| Crystal | Symmetry | System | Functional | Remark | Result | measured |
|---|---|---|---|---|---|---|
| PbCdS2 (lead cadmium sulfide) | Pmn2_1, orthorhombic | (100) facet, thickness t = 7.7 Å | PET-MAD-S 1.6 (machine-learned potential) | - | surface energy 0.33 J m-2 | - |
| Nb3AlC2 (niobium aluminum carbide) | P6_3/mmc, hexagonal | neutral V_Nb (3-fold site), 48 atoms/cell | r2SCAN+D3(BJ) | - | average DOS within approximately ±0.4 eV of the Fermi level 0.277 states/eV per atom | - |
| ordered Sn0.25Ge0.75 | P3m1, trigonal | (11-20) facet, d_slab = 8.4 Å, hydrogen termination | GGA-PBE | - | valence band maximum below the vacuum level 4.69 eV | - |
| TlSe-type TlInSe2 | - | - | rev-vdW-DF2 | - | atomic volume 28.8 Å³/atom | volume 27.77 Å³/atom (diffraction) |
| Zn2PBr | R3m | sheet, 4 layers | rVV10 | - | computed E_g 0.00 eV | - |
| Cu2InAlO4 (copper indium aluminum oxide) | P-3m1, trigonal | (11-20) facet, thickness t = 7.8 Å | GGA-PBE | - | electron affinity χ 4.28 eV | - |
| ordered W0.5Mo0.5 | Cmmm, orthorhombic | (010) facet, thickness t = 6.7 Å | GGA-PBE | doubtful | average DOS within approximately ±0.2 eV of the Fermi level 0.924 states/eV per atom | - |
| ordered AlSb0.75As0.25 | P-43m, cubic | - | DFT-LDA | - | effective mass of electrons 0.16 m_0 | - |
| VNiSi (vanadium nickel silicide) | F-43m, cubic | (110) facet, thickness t = 9.7 Å | optB88-vdW | - | E_vac − E_F 4.89 eV | - |
| Zn2InGa3O8 (zinc indium gallium oxide) | R-3m, rhombohedral | - | HSE06@PBE | - | computed width of the largest electronic gap close to E_F 3.374 eV; computed energy separation between the highest filled and lowest empty states 3.374 eV | - |
| InGaSe2 | Cm | sheet, 3 layers | PBEsol+D3 | - | cleavage energy 0.65 J m-2 | - |
| PtPd2 intermetallic | P-3m1, trigonal | Ga_Pt, 1 in every 9 substituted | GGA-PBEsol | - | substitution energy -1.74 eV | - |
| rhombohedral Ni3S2 | - | (0001) facet, thickness t = 9.5 Å | SevenNet-l3i5 (machine-learned potential) | - | surface energy 0.93 J m-2 | - |
| In4P3Sb | I-42m | neutral P vacancy (site 2 of 2), 32-atom cell | GGA-PBEsol | - | avg. 1NN radial relaxation around the defect (+ outward, − inward) -0.137 Å; largest atomic shift in the host crystal 0.798 Å | - |
| Ru2PtNi intermetallic | P4mm, tetragonal | (110) facet, thickness t = 9.5 Å | GGA-PBE | - | average nearest-neighbor distance 2.558 Å; extent of the slab's atomic coordinates along the surface normal 7.639 Å; shortest interatomic contact 2.505 Å | - |
| 1T-VTe2 | - | - | vdW-DF-C09 | - | net magnetic moment μ 0.38 μB per atom | - |
| ordered CdS0.5Se0.5 | P3m1, trigonal | (11-20) facet, thickness t = 8.4 Å | HSE06@PBE | - | electron affinity χ 4.06 eV | - |
| CrHf2CN2 | P3m1, trigonal | - | PET-OMat-S (machine-learned potential) | - | lowest zone-center optical phonon frequency (negative if imaginary) 87.40 1/cm | - |
| NiPO3 | C2/m, monoclinic | - | PBE+U | not the ground state | net magnetic moment μ 0.40 μB per atom | - |
| ordered Hf0.5Zr0.5Si | Pmn2_1, orthorhombic | (100) facet, thickness t = 7.5 Å | PW91 | - | E_vac − E_F 3.36 eV | - |
| B2 FeRh | Pm-3m, cubic | - | RPBE | - | net magnetic moment μ 2.12 μB per atom | saturation moment per atom 1.85 μB (CsCl-type, polycrystal, 52.0 at.% Rh; high-temperature ferromagnetic phase, extrapolated to 0 K, magnetization) |
| In2Ga2P3As | Amm2, orthorhombic | - | PBE0@PBE | - | computed E_g 1.83 eV | - |
| Ga3Al2PSb4 | Cm, monoclinic | - | PET-OMat-S (machine-learned potential) | - | Hill shear modulus 30.50 GPa; VRH-averaged elastic modulus E 76.02 GPa; Γ-point frequency of the computational cell's topmost phonon branch 391.2 1/cm; Poisson's ratio from the Hill-averaged bulk and shear moduli 0.246; empirical Vickers hardness estimate 4.605 GPa; v_L (polycrystal) 4.427 km s⁻¹ | - |
| PbSe (lead selenide) | Cmcm, orthorhombic | - | rev-vdW-DF2 | - | formation energy per atom -0.53 eV atom⁻¹ | PbSe (Fm-3m): formation enthalpy -102.9 kJ/mol (298 K) |
| PtPdGeSi | Pmn2_1, orthorhombic | neutral N_i, 32 atoms/cell | DFT-LDA | - | average DOS within approximately ±0.4 eV of the Fermi level 0.257 states/eV per atom | - |
| zinc blende BAs | - | - | GGA-PBE | - | cell length a 4.816 Å | a = 4.78 Å (zincblende, 298 K) |
| TiMoTe4 | Pmn21 | - | vdW-DF-cx | - | average DOS within approximately ±0.4 eV of the Fermi level 0.676 states/eV per atom | - |
| YTaO4 (yttrium tantalum oxide) | P2_1, monoclinic | (100) facet, thickness t = 15.5 Å | GGA-PBE | - | average nearest-neighbor distance 2.016 Å; extent of the slab's atomic coordinates along the surface normal 14.80 Å; shortest interatomic contact 1.843 Å | - |
| SnSSe | P3m1 | - | PBE+D3(BJ) | - | atomic volume 24.1 Å³/atom | - |
| HfGeSiN4 | P2_1/m, monoclinic | - | PET-MAD-S 1.6 (machine-learned potential) | - | Γ-point frequency of the computational cell's topmost phonon branch 982.9 1/cm | - |
| sperrylite (PtAs2) | - | - | PET-OMat-S (machine-learned potential) | - | B_0 139 GPa | bulk modulus 220 GPa (high-pressure equation of state) |
| Si4Ge3C | P-43m | - | MACE-MPA-0 (machine-learned potential) | - | mixing energy relative to SiC and SiGe in the F-43m structure 259.0 meV/atom | - |